First-principles data

VSiCSn (P3m1) / MS2 (remark: doubtful: it includes the strain energy of another functional's geometry) / E_form 0.7 eV atom⁻¹
AsS (P63mc) / r2SCAN+rVV10 / DOS within ~0.2 eV of EF 0.718 states/eV per atom / average band velocity magnitude at EF 3.799 10⁵ m/s
B1 YAs / MACE-MPA-0 (machine-learned potential) / bulk modulus 76 GPa
Ge6S5Se (P-3m1) / PET-OMAD-S (machine-learned potential) / elastic stiffness constant C44 60.90 GPa
Fe6ScGe6 (P6/mmm), spin-unpolarized / DFT-r2SCAN / V/N 13 Å3/atom [observed: Fe6ScGe6 (P6/mmm): volume = 13.66 Å³/atom (diffraction)]
rutile-type NiF2, under biaxial strain of -1.6% in the (001) plane / DFT-PBEsol / V/N 11 Å3/atom [observed: unstrained NiF2 (P42/mnm): volume = 11.12 Å³/atom (diffraction)]
Ti3NbO8 (C2/m) / optB86b-vdW / computed E_gap 0.0 eV
Li2ZnSnSe4 (I-4), +2% biaxial strain in the (001) plane, other dimensions held / DFT-PBE / electron band mass 0.26 m₀
AlN (P63/mmc) / MEAM (force field) (remark: without LO-TO splitting) / maximum zone-center phonon frequency (no LO-TO splitting) 717 cm-1 [observed: AlN (F-43m): highest zone-centre phonon = 646 cm⁻¹ (film, infrared spectroscopic ellipsometry)]
ordered Ga0.5Al0.5As (Cm), under biaxial strain of +1% in the (001) plane / PET-OMat-S (machine-learned potential) / V/N 24 Å3/atom
Bi3GaSc2 (P-6m2) / DFT-PBE / mass per unit volume 7.540 g/cm³ / mean distance to the closest neighbouring atom 2.996 angstrom / lattice parameter a 4.662 angstrom / length of lattice vector c 9.204 angstrom / mean Ga-site bond distance (CN = 8) 3.086 angstrom
In3PAsBi (Pm), lattice fixed to that of In3PAsSb / DFT-PBE / computed E_gap 0.0 eV
ordered Al0.5Ga0.5P (P3m1), under biaxial strain of -2% in the (0001) plane / PET-MAD-S 1.6 (machine-learned potential) / V/N 20 Å3/atom
HfMg2GeO6 (R3) / DFT-PBE / computed direct band gap 3.863 eV
CoMnNa2As2 (P-4m2) / PET-OMat-S (machine-learned potential) / bulk modulus 41 GPa
MoHfCN (R3m) / MACE-MPA-0 (machine-learned potential) / polycrystalline shear modulus in the Voigt-Reuss-Hill approximation 114.2 GPa / VRH-averaged elastic modulus E 296.1 GPa / elastic stiffness constant C11 407.7 GPa / elastic stiffness constant C12 193.0 GPa / elastic stiffness constant C13 163.9 GPa / elastic stiffness constant C33 339.0 GPa
In2HgAg2S5 (P3m1) / DFT (LDA) (remark: doubtful: it includes the strain energy of another functional's geometry) / E_form -0.2 eV atom⁻¹
Mo5Ti3 (C2/m) / EAM (force field) / wavenumber of the lowest-lying optical phonon at the Brillouin zone centre (negative if imaginary) 119.9 cm-1
CdLi2SiO4 (C2221), +1.5% [001] uniaxial strain / HSE06@PBE / computed direct band gap 4.470 eV
L10 FeNi, under +3.6% shear between [110] and [001] / CHGNet 0.3.0 (machine-learned potential) (remark: without LO-TO splitting) / maximum zone-center phonon frequency (no LO-TO splitting) 173 cm-1
ZnSiO3 (Imm2), +1.2% [100] uniaxial strain / DFT-PBEsol / electron band mass 0.32 m₀
MnMgTe2 (P-4m2) / PBE+U / net spin moment 0.0 μB/atom
ordered Ge0.5Si0.5O2 (C2221), +2% [001] uniaxial strain / DFT-PBE / computed E_gap 4.4 eV
NbBiLi2O6 (R-3), under biaxial strain of -1% in the (0001) plane / PET-MAD-S 1.6 (machine-learned potential) / strain-induced change in total energy 1.645 meV/atom / mean in-plane stress σ∥ (positive = tensile) -2.372 GPa